Calculated properties

## Ba3Sr2Cr5O15 [Cmmm, #65]
PBE+U results
largest local magnetic moment (spin contribution): 2.220 Bohr magnetons

## Mn3IrN [P-4m2, #115]
hybrid DFT (HSE06) results
largest local magnetic moment (spin contribution): 3.748 Bohr magnetons

## CdCl2-type NiCl2, (0001) plane strained biaxially by -1.5%
PBE+D3(BJ) results
largest local magnetic moment (spin contribution): 1.438 Bohr magnetons
E_strained − E_unstrained: 3.740 meV atom⁻¹
mean biaxial stress (tension positive): -1.889 GPa
measured: unstrained NiCl2 (CdCl2 type, R-3m): ordered moment 2.11 μB (for Ni)

## Ca3MnO4 [C2/m, #12], +1% biaxial strain parallel to (010), zero out-of-plane strain
DFT (PBEsol) results
largest local magnetic moment (spin contribution): 4.321 Bohr magnetons
E_strained − E_unstrained: 2.084 meV atom⁻¹
mean biaxial stress (tension positive): 2.773 GPa

## Mg3Co5O8 [Pm, #6]
DFT (PBE) results
remark: not the ground state
largest local magnetic moment (spin contribution): 2.623 Bohr magnetons

## CuVS2 [P-3m1, #164]
hybrid DFT (HSE06) results
remark: not the ground state
largest local magnetic moment (spin contribution): 1.753 Bohr magnetons

## GdCuSn [P63mc, #186], ε = +2% along [1-100], all other strain components zero
DFT (PBE) results
largest local magnetic moment (spin contribution): 6.805 Bohr magnetons
E_strained − E_unstrained: 3.434 meV atom⁻¹
σ (uniaxial, tension positive): 2.664 GPa
measured: unstrained GdCuSn (P63mc): ordered moment 6 μB (polycrystal, for Gd, 4 K, neutron powder diffraction)

## AgMnAlF6 [P42nm, #102]
DFT (r2SCAN) results
largest local magnetic moment (spin contribution): 4.640 Bohr magnetons

## Cs3Mn2VO6 [P-1, #2]
DFT (r2SCAN) results
largest local magnetic moment (spin contribution): 3.640 Bohr magnetons

## H2FeO2, two-dimensional crystal, in-plane strain: -1%, biaxial
DFT (PBEsol) results
largest local magnetic moment (spin contribution): 3.603 Bohr magnetons
E_strained − E_unstrained: 1.021 meV atom⁻¹
mean in-plane 2D stress (positive = tensile): -0.671 N/m

## Mn2CrFe3O8 [R-3m, #166]
DFT (r2SCAN) results
largest local magnetic moment (spin contribution): 4.320 Bohr magnetons

## MnPS3 [C2/m, #12]
rVV10 results
remark: not the ground state
largest local magnetic moment (spin contribution): 4.245 Bohr magnetons
measured: ordered moment 4.43 μB (monoclinic layered, antiferromagnetic, for Mn, neutron powder diffraction)

## Sr4Mg3FeF16 [Cm]
DFT (r2SCAN) results
largest local magnetic moment (spin contribution): 3.700 Bohr magnetons

## Na2Co5Ge4O14 [P-1]
PBE+U results
largest local magnetic moment (spin contribution): 2.740 Bohr magnetons

## CrBr2 [P-1, #2]
DFT-LDA results
largest local magnetic moment (spin contribution): 4.011 Bohr magnetons

## HgMnTe2 [P-4m2, #115]
DFT (r2SCAN) results
remark: not the ground state
largest local magnetic moment (spin contribution): 4.404 Bohr magnetons